Simulation summary

Ca2AgSb in Fm-3m | DFT (LDA) | V/N 24 A^3/atom
PdNiIn3 in P3m1 | PET-OMat-S (machine-learned potential) | wavenumber of the lowest-lying optical phonon at the Brillouin zone centre (negative if imaginary) 88.05 1/cm
BaPd3Ga2 in P6/mmm | DFT-PBEsol | calculated band gap 0.0 eV
ordered CdSn0.5Si0.5P2 in I-4, under biaxial strain of +2.4% in the (110) plane, other dimensions fixed | DFT (r2SCAN) | wavenumber of the lowest-lying optical phonon at the Brillouin zone centre (negative if imaginary) 65.33 1/cm
ordered Ra2SrSe1.5S1.5 in C2 | DFT-PBEsol (remark: doubtful) | CBM effective mass 0.42 mₑ
BaMgPd2In2 in P-3m1 | PET-OMAD-S (machine-learned potential) | c44 20.28 GPa | Poisson's ratio νH in the Hill approximation 0.343 | longitudinal wave speed cL in a polycrystal 3.332 km/s | transverse wave speed cT in a polycrystalline solid 1.630 km/s | Debye temperature from elastic constants 188.7 K
Y3C in R-3c | OFR2 | N(E) within ~0.2 eV of EF 1.438 states/eV per atom
CoPt2Al4 in R-3m, (0001)-plane biaxial strain: -1.2% | DFT-PBEsol | N(E) within ~0.2 eV of EF 0.180 states/eV per atom | ΔE vs. the undeformed cell 4.298 meV atom⁻¹ | average in-plane stress (tensile positive) -3.972 GPa
ordered Ga0.5Al0.5Sb in Pmm2 | PET-OMat-S (machine-learned potential) | Debye temperature from elastic constants 264.0 K
Y6AlGaCN in F-43m | MS-B86bl | calculated band gap 0.0 eV
Sc2InN3 in Immm, at 5 GPa | DFT (r2SCAN) | wavenumber of the lowest-lying optical phonon at the Brillouin zone centre (negative if imaginary) 148.7 1/cm | average lattice thermal conductivity at 300 K 18.99 W/m-K | direction-averaged lattice contribution to the thermal conductivity at 300 K with every element isotopically pure 19.01 W/m-K
In4P2AsSb in P-4m2 | PET-OMAD-S (machine-learned potential) | c44 32.03 GPa | Poisson's ratio νH in the Hill approximation 0.307 | HV (empirical estimate) 3.617 GPa | longitudinal wave speed cL in a polycrystal 4.034 km/s | transverse wave speed cT in a polycrystalline solid 2.130 km/s | Debye temperature from elastic constants 232.8 K
Sr4Cl3FAt4 in I-42m | r2SCAN+rVV10+SOC | V/N 32 A^3/atom
Co2NbSi2 in I4/mmm | DFT-PBEsol | wavenumber of the lowest-lying optical phonon at the Brillouin zone centre (negative if imaginary) 151.5 1/cm | phonon-limited in-plane resistivity ρab at 300 K 19.99 micro-ohm cm | phonon contribution to the c-axis resistivity at 300 K 7.994 micro-ohm cm | dimensionless electron–phonon coupling λel-ph 0.198 | mean free path le of conduction electrons at 300 K 9.402 nm
Mg4OTe3 in R3m | DFT-PBEsol | V/N 28 A^3/atom
Sr4P2BrI in R-3m | hybrid DFT (HSE06) | heat of formation -1.7 eV per atom
Zr2TiMnAl3 in P6mm | DFT-PBEsol | N(E) within ~0.4 eV of EF 0.769 states/eV per atom | DOS spin polarization near EF 13.02 % | arithmetic mean of the Voigt and Reuss shear moduli 75.08 GPa | modulus of elasticity (Hill average) 181.4 GPa | c11 194.8 GPa | c12 49.74 GPa
MoPt2 in Immm, +1.6% biaxial strain in the (100) plane | OFR2 | calculated band gap 0.0 eV
InSiS3 in P-31m, (0001)-plane biaxial strain: +0.5% | vdW-DF3-opt2 | ΔE vs. the undeformed cell 0.424 meV atom⁻¹ | average in-plane stress (tensile positive) 0.729 GPa
zinc indium selenide (ZnIn2Se4) in P-42m | DFT-PBEsol (remark: doubtful) | ⟨ε∞⟩ 8.294 | average lattice thermal conductivity at 300 K 5.207 W/m-K | phonon thermal conductivity κph in the plane normal to c at 300 K 5.241 W/m-K | c-axis lattice thermal conductivity at 300 K 5.138 W/m-K | direction-averaged lattice contribution to the thermal conductivity at 300 K with every element isotopically pure 5.317 W/m-K | isotropically averaged refractive index n(λ → ∞) 2.880 [experiment: ZnIn2Se4 (I-4): electronic permittivity 6.84 (film, nanostructure, transmittance and reflectance)]
ZnCu4S4Te in I-4 | MACE-MPA-0 (machine-learned potential) | bulk modulus B0 69 GPa
NbRuMo2 in F-43m | DFT-PBEsol | N(E) within ~0.2 eV of EF 0.973 states/eV per atom | arithmetic mean of the Voigt and Reuss shear moduli 101.6 GPa | modulus of elasticity (Hill average) 270.4 GPa | c11 412.7 GPa | c12 193.5 GPa | c44 96.57 GPa
B4PAsSb2 in R3m | DFT (LDA) | hole eff. mass (directional harmonic avg.) 0.241 mₑ
ordered Hg0.6Zn0.4S in Imm2 | DFT-PBEsol | Debye temperature from elastic constants 215.7 K